How well do first-principles methods describe SrGa4O7 (C2/c)?

Volume. In the lab it is 14.11 Å³/atom (diffraction). Calculations give 14.23 Å³/atom with DFT (r2SCAN), 14.02 Å³/atom with r²SCAN0, 14.31 Å³/atom with hybrid DFT (HSE06), 14.08 Å³/atom with r²SCAN+rVV10, 15.47 Å³/atom with vdW-DF2, 14.1 Å³/atom with r²SCAN+D4, 14.76 Å³/atom with CHGNet 0.3.0 (machine-learned potential), 14.49 Å³/atom with MACE-MPA-0+D3(BJ) (machine-learned potential), 14.13 Å³/atom with r²SCAN+D3(BJ)-ATM, 14.14 Å³/atom with r²SCANh and 14.2 Å³/atom with DFT (PBEsol).